crystal	symmetry	case	method	remark	result	measured
CaLaFeVO₆	Pc, no. 7	-	DFT-r2SCAN	37% if the elements aren't told apart	largest {hkl} Wulff area fraction 20 %	-
Mg3ZnTe4	P-43m	-	the study of doping limits (r2SCAN+rVV10, against HSE06's band edges)	-	n-type doping limit below the conduction band minimum 0.28 eV	-
MoSbOF₉	P1̄, no. 2	spin-restricted	r2SCAN+rVV10	-	ΔEf -2.54 eV per atom	-
TiTa4W3	R3m	-	DFT-r2SCAN	-	volume per atom 16.9 Å3/atom	-
scandium magnesium nitride Sc₂Mg₂N	P3̄m1, no. 164	-	DFT-r2SCAN	-	ΔEf -0.86 eV per atom	-
Mg3HfCu8	R3m	-	DFT-r2SCAN	-	calculated density 7.47 g/cm³; E_hull (compound itself excluded from the hull) 3 meV atom⁻¹; cohesive energy per atom 3.69 eV per atom; total DOS at the Fermi energy 0.49 per eV per atom	-
Hf3Al	Cmcm	-	DFT-r2SCAN	-	ΔEf -0.22 eV per atom	-
TiTaMo intermetallic	C2/m, no. 12	-	DFT-r2SCAN	-	modulus of rigidity 73 GPa; Young's modulus E 195 GPa	-
magnesium beryllium arsenide MgBe₂As₂	P3̄m1, no. 164	-	r2SCAN+rVV10	-	magnetic moment per atom 0.00 Bohr magnetons per atom	-
Ga₄SnSb₂Te	P4̄m2, no. 115	-	r2SCAN+rVV10	-	calculated density 5.46 g/cm³; cohesive energy per atom 3.09 eV per atom; total DOS at the Fermi energy 0.041 per eV per atom	-
NdCo₄Ga intermetallic	P6/mmm, no. 191	(213̄0) surface plane	DFT-r2SCAN	-	γ_surf 1.66 J/m2	-
scandium ruthenium silicide Sc₂Ru₃Si₄	C2/c, no. 15	-	DFT-r2SCAN	-	magnetic moment per atom 0.00 Bohr magnetons per atom	-
cesium yttrium mercury telluride CsYHgTe₃	Cmcm, no. 63	temperature: 300, doping: 20	a constant relaxation time in r2SCAN with spin-orbit coupling	-	n-type Seebeck coefficient S (CRTA, n = 10²⁰ cm⁻³, T = 300 K) -87 μV/K; Seebeck coefficient at 300 K and a hole concentration of 10²⁰ cm⁻³ in the constant relaxation time approximation 84 μV/K	-
vanadium monosulfide	P6₃/mmc, no. 194	lithium interstitial defect	DFT-r2SCAN	may include the filling of a band	binding energy of a single interstitial Li atom -1.53 eV; insertion voltage for a single Li atom -1.53 V	-
Mg7Sc16VO32	P-43m	-	r2SCAN0	-	theoretical band gap 3.34 eV	-
Cu3Nb2O8	P-1	-	r2SCAN+U	-	magnetic moment per atom 0.00 Bohr magnetons per atom	-
praseodymium scandium molybdenum oxide PrSc₁₅Mo₈O₄₈	Fmm2, no. 42	-	r2SCANh	4f levels left out	theoretical band gap 2.92 eV	-
potassium selenate	Pnma, no. 62	-	r2SCAN+rVV10	-	volume per atom 16.4 Å3/atom	volume = 17.19 Å³/atom (diffraction)
cesium gallium oxide CsGaO₂	Fd3̄m, no. 227	-	DFT-HSE06	-	theoretical band gap 4.83 eV	-
CdZn2Se3	Imm2	-	DFT-HSE06	-	theoretical minimum direct band gap 2.02 eV	-
thulium nickel silicide TmNiSi₂	Cmcm, no. 63	-	DFT-r2SCAN	-	ΔEf -0.86 eV per atom	-
Cu3Au-type TiIr₃ (221) surface	-	-	DFT-r2SCAN	-	E_vac − EF 4.72 eV	-
tin sulfide Sn₃S	Pmm2, no. 25	(010) surface plane	RPBE	relaxed again to a volume 9% larger than its try's	oxygen adsorption energy calculated with the RPBE functional 0.70 eV; RPBE-calculated adsorption energy E_ads for CO -0.02 eV; RPBE adsorption energy of O relative to that of CO 0.72 eV	-
alpha-BaCu₂Se₂	-	neutral copper-site vacancy	DFT-r2SCAN	-	vacancy-induced change in total magnetic moment 0.00 μ_B	-
Cu2CdSiSe4	Pmn21	(120) surface	r2SCAN+rVV10	-	γ_surf 0.37 J/m2	-
In4Sb2O9	Pbam	-	DFT-r2SCAN	-	theoretical band gap 2.57 eV	-
Np₂NiIr₃ intermetallic	R3̄m, no. 166	-	DFT-r2SCAN	-	modulus of rigidity 79 GPa; Young's modulus E 209 GPa	-
cubic perovskite BaNbO₃	-	-	DFT-HSE06	-	theoretical band gap 0.00 eV	-
Li7W5O16	P1	-	r2SCAN+U	-	maximum local magnetic moment 0.31 μ_B; magnetization 0.00 T; energy advantage of parallel spin alignment over the best alternative arrangement -1 meV per magnetic atom	-
Mg₃Pt intermetallic	P6₃cm, no. 185	-	DFT-r2SCAN	-	modulus of rigidity 28 GPa; Young's modulus E 75 GPa	-
scandium rhodium silicide ScRhSi₂	Pnma, no. 62	-	DFT-r2SCAN	-	B0 150 GPa	-
Y2Cu2Ag	Cmmm	(111) surface	r2SCAN+rVV10	-	γ_surf 1.34 J/m2	-